Simulation summary

| Formula | Space group | Functional | Remark | Theoretical E_gap [eV] | observed |
|---|---|---|---|---|---|
| ZrSn2Se4 | Pbam | HSE06 | - | 1.01 | - |
| trigonal LaTiOsO6 | P312 | r²SCAN | - | 1.51 | - |
| Cs5SbS4Br2 | Amm2 | HSE06 | - | 3.58 | - |
| monoclinic Rb2HoPuTe4 | P2/m | HSE06 | 4f levels left out | 1.95 | - |
| hexagonal ScTi2 | P-62m | r²SCAN | - | 0.00 | - |
| CsNd2CuS4 | Cmcm | HSE06 | 4f levels left out | 1.79 | - |
| HfAgAu4 | C2/m | r²SCAN | - | 0.00 | - |
| PbGeI4 | C2/m | HSE06 | - | 2.73 | - |
| triclinic V4O3F9 | P1 | HSE06 | - | 2.61 | - |
| triclinic C15H15NO4S | P-1 | r2SCAN+rVV10 | - | 3.53 | - |
| hexagonal Y7Pd3 | P63mc | r²SCAN | - | 0.00 | - |
| tetragonal La2Ni3PtSi4 | P-4m2 | r²SCAN | - | 0.00 | - |
| orthorhombic Ba5Rh | Pmma | r²SCAN | - | 0.00 | - |
| triclinic C16H28Co2N2O22P4 | P-1 | HSE06 | - | 3.47 | - |
| monoclinic Ba2RhOF6 | Cc | HSE06 | - | 1.83 | - |
| tetragonal Ag2MgSnTe4 | I-4 | HSE06 | - | 1.09 | - |
| rhombohedral Cu2Cr3TiS8 | R-3m | HSE06 | - | 0.00 | - |
| Ba3P2S8 | P-3m1 | GW (G0W0 from r2SCAN) | - | 3.73 | - |
| rhombohedral KBe2(BO3)F2 | R32 | HSE06 | - | 8.13 | optical gap 8.45 eV (UV absorption edge) |
| WMoB2 | Amm2 | r²SCAN | - | 0.00 | - |
| tetragonal Cs2TiBr2F4 | I4/mmm | HSE06 | - | 4.07 | - |
| orthorhombic SrAg2TiS4 | I222 | HSE06 | - | 1.02 | - |
| Ba3ThZr2O9 | P-3m1 | HSE06 | - | 5.00 | - |
| triclinic Ca2MnSbO6 | P-1 | HSE06 | - | 2.72 | - |